First-principles data

A (103)-oriented surface of tetragonal Mn2Fe in I4/mmm, no. 139 was studied in r2SCAN, where its E_vac − EF equals 4.31 eV.
Within r2SCAN+rVV10, a (010)-oriented surface of monoclinic BeSnAsP in Cc, no. 9 is found to have a specific surface energy of 1.04 J m-2.
tetragonal Ti4MnRu3 in P4/mmm, no. 123 was studied in r2SCAN (remark: the magnetic order is undecided), where its maximum local magnetic moment equals 2.63 μB, its μ_0M_s equals 0.11 T, its modulus of the electron spin polarization P(EF) equals 23 % and its energy change from FM to the most stable non-FM ordering equals 0.0 meV per magnetic atom.
Hf3Zn3C in Fd-3m was studied in r2SCAN, where its ΔEf equals -0.55 eV per atom.
Within r2SCAN+rVV10, the (211) surface of ScMgAl2 in P4/mmm is found to have an E_vac − EF of 3.83 eV.
triclinic Sr7Cu16GaO24 in P1, no. 1 was studied in r2SCAN+U (remark: the magnetic order is undecided), where its maximum local magnetic moment equals 0.60 μB and its μ_0M_s equals 0.02 T.
Within HSE06 with spin-orbit coupling where it matters, averaged at 300 K, over all directions, monoclinic Bi2In4S9 in P21/m, no. 11 is found to have an average hole effective mass (HSE06) of 1.74 m_e.
tetragonal SrCa2Mg in P4mm, no. 99 was studied in r2SCAN, where its shear modulus G equals 10 GPa and its modulus of elasticity in tension equals 26 GPa.
orthorhombic K2ZnTe2 in Ibam, no. 72 was studied in G0W0 with spin-orbit coupling, where its calculated energy band gap equals 3.38 eV. As measured, it has a band gap of 3.0 eV (powder, optical).
Within r2SCAN+U+rVV10, a (010)-oriented surface of dittmarite-type KMnPO4·H2O is found to have a specific surface energy of 0.55 J m-2.
Sn on Se's site in Be4Te3Se in P-4m2 was studied in the study of a defect (r2SCAN, against HSE06's band edges), where its ΔEf of the defect at midgap under optimal growth conditions for its formation equals 2.21 eV.
Within r2SCAN, SrBi2O6 in P-31m is found to have a theoretical density of 6.91 g cm⁻³, an energy above the convex hull of competing phases of 22 meV atom⁻¹ and an atomisation energy per atom of 4.06 eV per atom.